Computed values

| formula | symmetry | case | lab value | method | remark | result |
|---|---|---|---|---|---|---|
| (11-20)-oriented rhombohedral CoLa2Si surface | R3m | 8.1 Å thick film | - | HISS | - | electronic DOS in a window of about ±0.2 eV centered on the Fermi energy 0.404 states/eV per atom |
| K2PbZrTe4 | P2/m | Ti substituting for Zr, 1 in 4 | - | HISS | - | calculated largest E_g near the Fermi energy 0.814 eV; calculated HOMO-LUMO gap 0.814 eV |
| tetragonal Mg5NiZn4 | P4/mmm | - | - | PET-OMat-S (machine-learned potential) | - | elastic stiffness coefficient c44 41.87 GPa; Voigt-Reuss-Hill Poisson ratio ν_VRH 0.333 |
| tetragonal Pt5Ta4Zn | P4/mmm | - | - | GAM | - | electronic DOS in a window of about ±0.2 eV centered on the Fermi energy 0.523 states/eV per atom |
| trigonal Na6OTe2 | P-3m1 | - | - | MS0 | doubtful: it includes the strain energy of another functional's geometry | enthalpy of formation -1.1 eV/atom |
| CaIrInGa2Al | Pmma | - | - | hybrid DFT (HSE06) | doubtful: it includes the strain energy of another functional's geometry | enthalpy of formation -0.6 eV/atom |
| rhombohedral HHfITe | R3m | two-dimensional structure, 3L | - | r2SCAN+D3(BJ) | doubtful | WF 2.4 eV |
| monoclinic AlAs3In4Sb2 | Cm | - | - | DFT (r2SCAN) | - | lattice parameter a 22.85 Å; length of lattice vector b 4.378 Å; c-axis lattice parameter 6.176 Å; crystal density 5.327 g/cm3; average nearest-neighbor distance ⟨d_NN⟩ 2.617 Å; conventional-cell β 105.6 degrees |
| Al6C3N2 | R-3m | Mn substituting for Al (next to 1 C and 3 N), 1 in 24 | - | DFT (r2SCAN) | - | ΔE_sub 2.0 eV |
| NbAs2 | C2/m | - | a = 9.354, b = 3.381, c = 7.799 Å (on the paper's own axes) | DFT (r2SCAN) | - | lattice parameter a 9.373 Å; length of lattice vector b 3.420 Å; c-axis lattice parameter 7.846 Å |
| Ba3ScPb2O9 | P-3m1 | Sb substituting for Pb, 1 in 4 | - | MS0 | doubtful: it includes the strain energy of another functional's geometry | ΔE_sub -4.6 eV |
| orthorhombic CaMg2Sr7Zn6 | Fmm2 | - | - | MACE-MPA-0 (machine-learned potential) | - | G_VRH 16.43 GPa; modulus of elasticity (Hill average) 40.31 GPa; max. Γ phonon freq. (computed cell) 173.9 1/cm; mixing energy relative to Sr4MgZn3 and Ca4MgZn3 in the I4/mmm structure 3.565 meV per atom; Voigt-Reuss-Hill Poisson ratio ν_VRH 0.227; v_L (polycrystal) 3.569 km s⁻¹ |
| hexagonal Hf3In3Zr | P63/m | - | - | DFT-PBEsol | - | K_0 105 GPa |
| rhombohedral Ga2Ru2V3 | R-3m | - | - | DFT (r2SCAN) | - | average volume per atom 14 A^3/atom |
| tetragonal Cs3I6La | P42/m | Y substituting for La (YLa), substitution level 1/4 | - | hybrid DFT (HSE06) | doubtful: it includes the strain energy of another functional's geometry | ΔE_sub 0.4 eV |
| TiAl3-type InPd3 | I4/mmm | - | - | DFT (r2SCAN) | doubtful: the average over energy may be far from the value at the Fermi level itself, and can even change the other way | electronic DOS in a window of about ±0.4 eV centered on the Fermi energy 0.481 states/eV per atom |